[r²SCAN] orthorhombic NiBe2Al4 in Cmcm: logarithmic average phonon frequency ω_log in r2SCAN = 24.5 meV, London magnetic penetration depth of the defect-free crystal from r2SCAN = 44 nm, intrinsic coherence length ξ_0 from r²SCAN = 1166 nm, r2SCAN product λ⟨ω²⟩ of EPC constant and mean square phonon frequency = 454 meV²
[HSE] TlMn2InTe4 in Ima2: calculated energy band gap = 2.03 eV
[r²SCAN] cristobalite-type PON in I2_12_12_1: heat of formation = -1.28 eV/atom; vs measured: PON (alloy, I-42d): formation enthalpy -371.7 kJ/mol (298 K, high-temperature solution calorimetry in sodium molybdate melt)
[r2SCAN+rVV10] cinnabar (HgS) in P3121, temperature: 300: lattice contribution to the thermal conductivity at 300 K, maximized over direction (Boltzmann equation, r2SCAN functional) = 1.50 W m-1 K-1, Tr(κ_L)/3 of the isotopically pure material at 300 K (BTE, r2SCAN functional) = 1.15 W m-1 K-1, four-phonon scattering fraction for heat-carrying modes at 300 K from the Boltzmann transport equation with r2SCAN = 22.2 %, phonon mean free path at 50% cumulative lattice thermal conductivity at 300 K (BTE, r2SCAN) = 15.0 nm, κ_lat along the a axis at 300 K from the phonon Boltzmann equation in r2SCAN = 0.97 W m-1 K-1, κ_lat,b (300 K, BTE, r2SCAN) = 0.97 W m-1 K-1